DFT results

Task: estimate the HSE result for gallium(III) antimonide (space group I4/mmm, tetragonal).
Answer: computed VBM–CBM gap 0.0 eV
Measurements on GaSb (zinc blende, F-43m) find a band gap of 0.81 eV (0 K, temperature-dependent photoluminescence).

Q: What does r2SCAN+rVV10 give for wulfenite (lead molybdenum oxide) (space group I41/a, tetragonal)?
A: The magnetization M is 0.0 Bohr magnetons per atom.

Q: What does r2SCAN, from the optical spectrum give for AlDyNi (space group P-62m, hexagonal)?
A: The conduction-electron plasma energy is 3.83 eV.

Q: What does r2SCAN+rVV10 give for IrO9P3 (space group P-1, triclinic)?
A: The bulk modulus B0 is 28 GPa.

Task: estimate the r²SCAN result for a (010)-oriented surface of As3GaO6 (space group Cmc21, orthorhombic) (remark: perhaps lowered by a distortion).
Answer: surface formation energy 0.1 J/m²

Task: estimate the r²SCAN result for Nb5InC2 (space group Immm).
Answer: magnetization M 0.0 Bohr magnetons per atom

Q: What does r2SCAN+rVV10, with independent particles give for NbNiP (space group Pnma, orthorhombic)?
A: The k_film(365 nm) is 2.50 and the refractive index n of the film at 365 nm is 3.03.

Q: What does r2SCAN+U+rVV10 give for calcium manganese oxide (space group Pnma, orthorhombic)?
A: The formation energy is -2.6 eV atom⁻¹.
As measured, it has a formation enthalpy of -1238 kJ/mol (powder).

Task: estimate the HSE result for MnO3Sc (space group P21/c, monoclinic).
Answer: computed Eg (direct) 2.90 eV

Q: What does G0W0@r2SCAN give for Ba3Bi4Li4 (space group Immm, orthorhombic)?
A: The quasiparticle band narrowing at the Fermi energy (G₀W₀ on top of r²SCAN) is -12 %, the occupied bandwidth from G₀W₀ on top of r²SCAN is 3.47 eV and the Z(EF) from r2SCAN-based G0W0 is 0.684.

Task: estimate the HSE result for MgO32Si16 (space group P2/m, monoclinic).
Answer: computed Eg (direct) 3.30 eV

Task: estimate the r2SCAN+DMFT at 600 K with a fixed double counting, paramagnetic, with an assumed rate for phonons result for Heusler Co2NbAl (space group Fm-3m).
Answer: electrical resistivity at 600 K from dynamical mean-field theory 126 micro-ohm cm

Task: estimate the r²SCAN result for TbNi2Si2 (space group I4/mmm).
Answer: formation energy -0.9 eV atom⁻¹

Q: What does Boltzmann equation in r2SCAN, with K's mass set to 85.5 give for perovskite KZnF3 (space group Pm-3m) (temperature: 300, mass of: K, mass: 85.5)?
A: The share of κ_lat due to interband phonon tunnelling at 300 K (r2SCAN, Boltzmann equation, mass substitution on one element) is 13.75 %, the r2SCAN BTE 4ph share of heat-carrying phonon scattering at T = 300 K with mass substitution on one element is 21.4 %, the mean free path above which phonons carry half of the heat at 300 K (Boltzmann transport equation, r²SCAN, altered mass for one element) is 2.1 nm, the a-axis lattice thermal conductivity κ_lat at 300 K with mass substitution on one element (r2SCAN, phonon BTE) is 2.74 W/mK, the b-axis lattice thermal conductivity at 300 K (BTE, r2SCAN) with the atomic mass of one element changed is 2.74 W/mK and the κL along c at 300 K (r2SCAN BTE, mass of one atomic species changed) is 2.74 W/mK.

Q: What does r2SCAN+rVV10 give for Na2O9Sn4 (space group P-3c1, trigonal)?
A: The lattice thermal conductivity along the a axis at 300 K from the Boltzmann transport equation with r2SCAN is 9.73 W/mK, the b-axis κl at T = 300 K obtained by solving the BTE with the r²SCAN functional is 9.73 W/mK, the lattice contribution to the c-axis thermal conductivity at 300 K from Boltzmann transport theory at the r2SCAN level is 9.44 W/mK, the mean free path above which phonons carry half of the heat at 300 K (Boltzmann transport, r²SCAN) is 78.7 nm, the isotopically pure average lattice thermal conductivity at 300 K (r2SCAN, BTE) is 9.82 W/mK and the relative weight of four-phonon processes in the scattering of heat-conducting phonons at 300 K (r2SCAN Boltzmann transport) is 3.4 %.

Q: What does r2SCAN+U give for IrO5V (space group Pnma, orthorhombic)?
A: The maximum magnetic moment on an individual atom is 0.37 μB, the saturation magnetic polarisation Js is 0.00 T, the Fermi-level spin polarization magnitude is 0.00 % and the energy of the lowest non-ferromagnetic order relative to the ferromagnetic state is -13 meV per magnetic atom.

Q: What does r2SCAN+rVV10 give for BiIn4Te3 (space group I4/mmm, tetragonal)?
A: The plasma frequency along the a axis is 6.20 eV, the ωp (E ∥ b) is 6.20 eV, the plasma frequency ωp along c is 5.79 eV and the largest plasma energy ħω_p along any direction is 6.20 eV.

Q: What does r2SCANh give for K4NaTa5O15 (space group Pmm2)?
A: The electronic dielectric constant is 4.53, the lowest zone-centre optical mode frequency is -31 cm⁻¹ and the frequency of the highest optical mode at the Γ point (LO–TO splitting included) is 932 cm⁻¹.

Task: estimate the Boltzmann equation in r2SCAN result for BiLaO4 (space group C2/c, monoclinic).
Answer: coherence fraction κC/(κP + κC) at 300 K from r2SCAN BTE calculations 7.08 %, κL,max/κL,min at 300 K (r2SCAN, BTE) 1.46, smallest eigenvalue of the κL tensor at 300 K (r2SCAN-BTE) 3.71 W/mK, r2SCAN Boltzmann-equation mean phonon linewidth relative to frequency at 300 K 2.42 % and average lattice thermal conductivity at 300 K (r2SCAN) 4.36 W/mK

Task: estimate the phonons at Γ and the response to a field (r2SCAN+rVV10) result for ordered Cd0.25Zn0.75S (space group I-42m, tetragonal) (temperature: 900, bands: hse06, carriers: holes, doping: 19).
Answer: static dielectric constant εs (AMSET input) 8.6 and effective polar-optical-phonon (POP) energy 41 meV

Task: estimate the r²SCAN result for CoGaHf4 (space group P4/nbm, tetragonal).
Answer: plasma frequency anisotropy ωp,mid/ωp,max along the principal axes 0.66, solar absorption efficiency of a flat surface 40 %, visible light transmission (VLT) at 200 nm film thickness 0.00 %, plasmonic FOM (−Re ε/Im ε) at 555 nm 0.07, R(555 nm) 52 % and difference in reflectivity between polarization directions at a wavelength of 555 nm 2 points

Q: What does r²SCAN give for BaY2Te4 (space group Pnma)?
A: The r2SCAN phonon thermal conductivity κph in the direction of best heat conduction at 300 K is 2.52 W/mK.

Task: estimate the r²SCAN result for a (110)-oriented surface of half-Heusler CuMgSn.
Answer: work function φ 4.3 eV

Task: estimate the r2SCAN+rVV10 result for the (100) surface of H3O2 (space group C2/c).
Answer: surface formation energy 0.3 J/m²

Q: What does r2SCAN+U give for Mg2NiO8Ta2 (space group C2/c, monoclinic) (remark: without scattering by spins)?
A: The κL along a at 300 K (BTE, r2SCAN+U) is 4.92 W/mK, the lattice thermal conductivity along the b axis at 300 K (BTE, r2SCAN+U) is 5.08 W/mK, the κL along c at 300 K (r2SCAN+U, phonon BTE) is 6.51 W/mK, the largest principal value of the r2SCAN+U BTE lattice thermal conductivity tensor at 300 K is 6.57 W/mK and the orientation-averaged κph at 300 K with all elements monoisotopic (Boltzmann transport, r2SCAN with a Hubbard U correction) is 5.53 W/mK.

Q: What does r²SCAN give for ordered Mg0.25Cd0.75Te (space group I-42m, tetragonal) (temperature: 300, grain: 20)?
A: The lattice contribution to the thermal conductivity at 300 K, maximized over direction (Boltzmann equation, r2SCAN functional) is 4.56 W/mK, the isotopically pure average lattice thermal conductivity at 300 K (r2SCAN, BTE) is 4.57 W/mK, the relative weight of four-phonon processes in the scattering of heat-conducting phonons at 300 K (r2SCAN Boltzmann transport) is 24.5 %, the mean free path above which phonons carry half of the heat at 300 K (Boltzmann transport, r²SCAN) is 189.4 nm, the lattice thermal conductivity along the a axis at 300 K from the Boltzmann transport equation with r2SCAN is 4.56 W/mK and the b-axis κl at T = 300 K obtained by solving the BTE with the r²SCAN functional is 4.56 W/mK.

Task: estimate the HSE result for foordite (tin niobate) (remark: without LO-TO splitting).
Answer: maximum zone-center phonon frequency (no LO-TO splitting) 919 cm⁻¹

Q: What does ensemble Monte Carlo (on r2SCAN's valleys corrected by HSE06) give for BeS4Zn3 (space group R3m, rhombohedral)?
A: The electron velocity roll-off from the peak field Ep to 2E_p is 21 %, the electron vd,max is 1.54 10⁷ cm/s, the field required for 90% of maximum electron velocity is 61 kV/cm, the Monte Carlo electron mobility along the field is 410 cm²/(V s), the electric field at peak electron drift velocity is 85 kV/cm and the average energy per electron in an electric field of 100 kV/cm is 0.237 eV.

Q: What does r2SCAN+rVV10 give for Ce2Cs2Se5 (space group Cmce, orthorhombic)?
A: The magnetization M is 0.0 Bohr magnetons per atom.

Task: estimate the r²SCAN result for Pt3GaB (space group Cmcm).
Answer: bulk modulus B0 205 GPa

Q: What does r²SCAN give for a (110)-oriented surface of ErNi4P2 (space group P42/mnm, tetragonal) (without spin polarization)?
A: The surface formation energy is 1.9 J/m².

Task: estimate the r²SCAN result for Hf2N3Sc (space group Immm, orthorhombic).
Answer: mass per unit volume 10.71 g/cc, energy relative to the most stable decomposition products -1 meV atom⁻¹, cohesive energy 7.23 eV atom⁻¹ and total DOS at the Fermi energy 0.25 per eV per atom